{"formula": "ThTi2O6", "sg": "C2/m", "xc": "r2SCAN with independent particles and HSE06's gap, at 589 nm", "n at 589 nm": 2.20}
{"formula": "trigonal CaIn2S4 (calcium indium sulfide)", "sg": "#164", "case": "gap: own, wavelength: 589, thickness: 500", "xc": "r2SCAN with independent particles and LDA's gap, at 589 nm", "n at 589 nm": 2.76, "refractive-index anisotropy at 589 nm": 0.140}
{"formula": "cubic AcAlO3", "sg": "#221", "xc": "r2SCAN with independent particles and HSE06's gap, at 589 nm", "n at 589 nm": 2.00}
{"formula": "trigonal Ca2HgBr6", "sg": "#162", "case": "gap: HSE06, wavelength: 589, thickness: 500", "xc": "PBE with independent particles and HSE06's gap, at 589 nm", "n at 589 nm": 2.11, "refractive-index anisotropy at 589 nm": 0.018}
{"formula": "r-boron nitride", "case": "gap: HSE06, wavelength: 589, thickness: 500", "xc": "r2SCAN with independent particles and HSE06's gap, at 589 nm", "n at 589 nm": 1.93, "refractive-index anisotropy at 589 nm": 0.407, "measured": "BN (cubic, F-43m): refractive index = 2.12; BN (hexagonal layered (hBN), P63/mmc): size of the birefringence = 0.9 (single crystal, at 250 nm, optically negative, imaging spectroscopic ellipsometry)"}
{"formula": "tetragonal ThGeO4 (thorium germanate)", "sg": "#88", "xc": "r2SCAN with independent particles and HSE06's gap, at 589 nm", "n at 589 nm": 1.97, "measured": "ThGeO4 (I41/amd): refractive index = 1.954 (at 589 nm, along c, polarizing microscope)"}
{"formula": "cubic Ca2ZnH6", "sg": "#225", "case": "gap: own, wavelength: 589, thickness: 500", "xc": "r2SCAN with independent particles and LDA's gap, at 589 nm", "n at 589 nm": 3.11, "refractive-index anisotropy at 589 nm": 0.000}
{"formula": "orthorhombic BaSbSe2I", "sg": "#63", "case": "gap: HSE06, wavelength: 589, thickness: 500", "xc": "PBE with independent particles and HSE06's gap, at 589 nm", "n at 589 nm": 3.24, "refractive-index anisotropy at 589 nm": 1.381}
{"formula": "rhombohedral KICl2 (potassium dichloroiodate(I))", "sg": "#166", "case": "gap: HSE06, wavelength: 589, thickness: 500", "xc": "PBE with independent particles and HSE06's gap, at 589 nm", "n at 589 nm": 1.81, "refractive-index anisotropy at 589 nm": 0.784}
{"formula": "vacancy-ordered double perovskite cesium hexabromopalladate", "case": "gap: HSE06, wavelength: 589, thickness: 500", "xc": "r2SCAN with independent particles and HSE06's gap, at 589 nm", "n at 589 nm": 2.78, "refractive-index anisotropy at 589 nm": 0.000}
{"formula": "orthorhombic Rb2CdZnP2", "sg": "#25", "case": "gap: HSE06, wavelength: 589, thickness: 500", "xc": "r2SCAN with independent particles and HSE06's gap, at 589 nm", "n at 589 nm": 2.99, "refractive-index anisotropy at 589 nm": 1.075}
{"formula": "orthorhombic Sc2Hf2O7", "sg": "#38", "xc": "r2SCAN with independent particles and HSE06's gap, at 589 nm", "n at 589 nm": 2.10}
{"formula": "rhombohedral LuAlO3 (LuAP)", "sg": "#161", "xc": "r2SCAN with independent particles and HSE06's gap, at 589 nm", "n at 589 nm": 1.95, "measured": "LuAlO3 (Pnma): refractive index = 1.94 (single crystal, at 365 nm, Ce-activated)"}